Calculated properties

trigonal ordered Ba0.5Ca0.5Sb2O6 (P-31m, #162)
functional: MACE-MPA-0+D3(BJ) (machine-learned potential)
B0: 97 GPa

orthorhombic ordered NbW0.5Mo0.5 (Pmm2, #25)
functional: DFT-PBE
calculated energy gap: 0.00 eV

trigonal Ru3PtNi3Ge4 (P3m1, #156), -2.25% biaxial strain in the (0001) plane, other dimensions held
functional: DFT-PBEsol
density of states N(E) averaged over approximately EF ± 0.4 eV: 0.672 states/eV per atom
E(ε) − E(0): 23.95 meV per atom
half-trace of the in-plane stress tensor (compression negative): -12.96 GPa

trigonal YbSiCO (P3m1, #156)
functional: DFT-PBEsol
remark: doubtful
mean Fermi speed: 1.807 10⁵ m/s

Cu2Br3 (R-3c)
functional: DFT-PBE
remark: doubtful
formation energy per atom: -0.35 eV/atom

hexagonal TaReS4 (P-6m2, #187)
functional: DFT (LDA)
formation energy per atom: -0.96 eV/atom

BaAl4 (I4/mmm)
functional: DFT (LDA)
density of states N(E) averaged over approximately EF ± 0.2 eV: 0.268 states/eV per atom

cubic BZO (Pm-3m, #221), on the lattice of SrZrO3
functional: GW (G0W0 from LDA)
calculated energy gap: 4.89 eV
measured: unstrained BaZrO3 (Pm-3m): band gap = 5.1 eV (powder, UV-vis diffuse reflectance)